DFT results

TaGe (P63/mmc, no. 194) was studied in SCAN, where its density of states within about 0.2 eV of the Fermi level equals 0.869 states/eV per atom and its mean Fermi velocity equals 3.927 10⁵ m/s.
Within DFT (PBEsol), Ga2AlN3 (P3m1) is found to have an elastic constant C33 of 407.0 GPa, an elastic constant C44 of 94.60 GPa, a Poisson's ratio (Hill average) of 0.260, a Vickers hardness (empirical estimate) of 16.64 GPa, a longitudinal speed of sound in a polycrystal of 8.076 km/s and a transverse speed of sound in a polycrystal of 4.599 km/s.
WMoCGe (P3m1, no. 156) was studied in DFT (PBE), where its density of states within about 0.2 eV of the Fermi level equals 0.413 states/eV per atom and its mean Fermi velocity equals 4.291 10⁵ m/s.
calcite-type magnesium carbonate (+1.6% biaxial strain in the (10-10) plane) was studied in TPSS, where its computed band gap equals 5.23 eV.
Within DFT (PBEsol), rock-salt calcium monotelluride (-3% biaxial strain in the (111) plane, other dimensions held) is found to have a mean distance to the nearest neighbour of 3.083 Å, a shortest distance from Te to its first shell of neighbours of 3.083 Å and a longest distance from Te to its first shell of neighbours of 3.083 Å.
alpha-GeTe (R3m) (-1% biaxial strain in the (0001) plane) was studied in GLLB-SC, where its hole mass (harmonic mean over directions) equals 0.219 m_e. In experiments on GeTe (R3m), the hole mass is 0.3 m_e (2e+20 carriers per cm³, density-of-states).
Within rev-vdW-DF2, carborundum (P-6m2, no. 187) (-1.5% biaxial strain in the (0001) plane, other dimensions held) is found to have a computed band gap of 1.73 eV. As measured, unstrained SiC (6H, P63mc) has a band gap of 2.9 eV.
gray antimony (Sb) (-0.75% biaxial strain in the (10-10) plane) was studied in DFT (PBEsol), where its volume equals 29.6 Å³ per atom. As measured, unstrained Sb (R-3m) has a volume of 29.96 Å³/atom (4 K, diffraction).
Within DFT (PBEsol), Ti2GaC MAX phase (P63/mmc, no. 194) is found to have a volume of 13.3 Å³ per atom.
ZrWN (P4/nmm, no. 129) was studied in HSEsol, where its computed band gap equals 0.00 eV.
Within DFT (PBEsol), CsICl2 (R-3m) is found to have a volume of 34.3 Å³ per atom. Measurements on CsICl2 (R-3m) find a volume of 35.27 Å³/atom (diffraction).
Within DFT (PBEsol), PtAlCu2 (I-4m2, no. 119) is found to have an elastic constant C13 of 169.4 GPa, an elastic constant C33 of 234.2 GPa, an elastic constant C44 of 79.21 GPa, a Drude plasma energy (mean over directions) of 6.892 eV, a Drude plasma energy (in the basal plane) of 6.052 eV and a Drude plasma energy (along c) of 8.322 eV.
Within DFT (PBEsol), full-Heusler ZrNi2Sn is found to have a density of 8.995 g/cm³, a mean distance to the nearest neighbour of 2.697 Å, a lattice constant a of 6.229 Å and a mean distance from the Sn site to its 8 nearest neighbours of 2.697 Å. Experiment gives ZrNi2Sn (Fm-3m) a density of 8.82 g/cm³ (MnCu2Al type (Heusler), X-ray density, X-ray powder diffraction) and a = 6.27 Å (MnCu2Al type (Heusler), X-ray powder diffraction).
marcasite-type FeSe2 (Pnnm) (+1.2% biaxial strain in the (100) plane) was studied in HSE06 hybrid DFT, where its computed band gap equals 1.56 eV. In experiments on unstrained FeSe2 (orthorhombic, Pnnm), the band gap is 1.0 eV.
Within PET-MAD-S 1.6 (machine-learned potential), macedonite (lead(II) titanate) (at 8 GPa) is found to have a mean lattice thermal conductivity at 300 K of 4.775 W/(m K), a lattice thermal conductivity across the c axis at 300 K of 5.402 W/(m K), a lattice thermal conductivity along the c axis at 300 K of 3.520 W/(m K) and a mean lattice thermal conductivity at 300 K with a single isotope of each element of 4.790 W/(m K). As measured, PbTiO3 (P4mm) at ambient pressure has a thermal conductivity of 2 W/(m K) (single crystal).
CoNiAl2 (P4/mmm) was studied in DFT-LDA (remark: doubtful: it includes the strain energy of another functional's geometry), where its energy of mixing from NiAl and CoAl in the Pm-3m structure equals 21.12 meV/atom.
rock-salt lithium chloride (Fm-3m, no. 225) (at 2.5 GPa) was studied in DFT (PBE), where its bulk modulus equals 42 GPa. When LiCl (NaCl structure, Fm-3m) at ambient pressure is measured, the bulk modulus is 29.7 GPa (298 K, adiabatic).
cubic Laves phase LaAl2 (Fd-3m) was studied in DFT (PBEsol), where its volume equals 21.8 Å³ per atom.
Within r2SCAN meta-GGA, Hf2Ni (I4/mcm, no. 140) is found to have a volume of 17.7 Å³ per atom. When it is measured, the volume is 17.95 Å³/atom (diffraction).
Within DFT-LDA, MoRu2Al (Fm-3m, no. 225) is found to have a density of states within about 0.2 eV of the Fermi level of 1.067 states/eV per atom, a mean Fermi velocity of 2.420 10⁵ m/s, a shear modulus (Hill average) of 100.6 GPa, a Young's modulus (Hill average) of 269.4 GPa, an elastic constant C11 of 380.1 GPa and an elastic constant C12 of 228.9 GPa.
Within DFT (PBE), Al2PN (P-4m2, no. 115) is found to have a volume of 15.1 Å³ per atom.
cubic boron monoarsenide (F-43m, no. 216) was studied in revPBE, where its volume equals 14.1 Å³ per atom. Experiment gives it a volume of 13.63 Å³/atom (diffraction).
face-centered cubic aluminium (+0.8% biaxial strain in the (111) plane) was studied in DFT (PBE), where its density of states within about 0.2 eV of the Fermi level equals 0.391 states/eV per atom, its mean Fermi velocity equals 14.90 10⁵ m/s, its Drude plasma energy (mean over directions) equals 12.48 eV, its Drude plasma energy (in the basal plane) equals 12.53 eV, its Drude plasma energy (along c) equals 12.37 eV and its resistivity times mean free path, ρλ (mean over directions) equals 4.987 10⁻¹⁶ Ω m². Experimentally, unstrained Al (Fm-3m) has a plasma energy of 12.5 eV (298 K, intraband Drude strength, optical), a plasma energy of 14.8 eV and a product of resistivity and mean free path of 7.6 10⁻¹⁶ Ω m² (single crystal, by Fuchs' model, residual resistivity against thickness).
NiAs-type SnCu was studied in SevenNet-0 (machine-learned potential), where its volume equals 19.4 Å³ per atom. Experiment gives it a volume of 19.33 Å³/atom (diffraction).
Within DFT (PBEsol), tetragonal platinous sulfide (+3% uniaxial strain along [001]) is found to have an energy relative to the unstrained cell of 9.367 meV/atom and a uniaxial stress, positive in tension of 5.561 GPa.
rock-salt ScN (Fm-3m) (+0.8% uniaxial strain along [110]) was studied in DFT (PBEsol), where its density equals 4.375 g/cm³, its mean distance to the nearest neighbour equals 2.229 Å, its shortest distance from N to its first shell of neighbours equals 2.229 Å, its longest distance from N to its first shell of neighbours equals 2.241 Å and its mean transverse strain equals -0.148 %. In the lab, unstrained ScN (cubic, Fm-3m) shows a density of 4.21 g/cm³ (theoretical (fully dense) density).
Within DFT (PBEsol), B1 hafnium(III) nitride (at 3 GPa) is found to have a lattice constant a of 4.486 Å, a density of 14.16 g/cm³, a mean distance to the nearest neighbour of 2.243 Å, a shortest distance from Hf to its first shell of neighbours of 2.243 Å, a longest distance from Hf to its first shell of neighbours of 2.243 Å and a change in volume of -1.028 %. Measurements on HfN (Fm-3m) at ambient pressure find a = 4.525 Å and a density of 14 g/cm³.
L12 Pt3Sn (at 3 GPa) was studied in DFT (PBEsol), where its volume equals 15.9 Å³ per atom. Experiment gives Pt3Sn (Pm-3m) at ambient pressure a volume of 16.00 Å³/atom (diffraction).
Within DFT (PBE), metallic silver (Fm-3m, no. 225) (+1.5% biaxial strain in the (001) plane, other dimensions held) is found to have a resistivity times mean free path, ρλ (in the basal plane) of 8.806 10⁻¹⁶ Ω m², a resistivity times mean free path, ρλ (along c) of 8.813 10⁻¹⁶ Ω m², an energy relative to the unstrained cell of 4.427 meV/atom and a mean in-plane stress, positive in tension of 2.620 GPa.
Within r2SCAN meta-GGA, rock-salt caesium bromide is found to have a volume of 49.1 Å³ per atom.
zinc-blende gallium(III) antimonide (F-43m, no. 216) (+2.25% uniaxial strain along [111], other dimensions held) was studied in PBE0, where its computed band gap equals 1.28 eV. In experiments on unstrained GaSb (cubic, F-43m), the band gap is 0.72 eV (300 K).
Within PBE+D3(BJ), CaAl2Si2-type BaMg2As2 (P-3m1) is found to have a volume of 26.3 Å³ per atom.